Calculated properties

[GLLB-SC] BaSrTeBr2 (P2/m): hole effective mass mh* harmonically averaged over directions = 0.956 m0
[LDA] InGa3Sb2As2 (Pmm2): cell volume per atom = 26 Å3/atom
[DD-PBE0] RbCsO (F-43m): calculated smallest direct gap = 4.141 eV, optical transition energy (median) = 8.981 eV
[BEEF-vdW] Ba3SrNb2O9 (P-3m1): cell volume per atom = 16 Å3/atom; vs observed: Ba3SrNb2O9 (P63/mmc): volume = 16.33 Å³/atom (diffraction)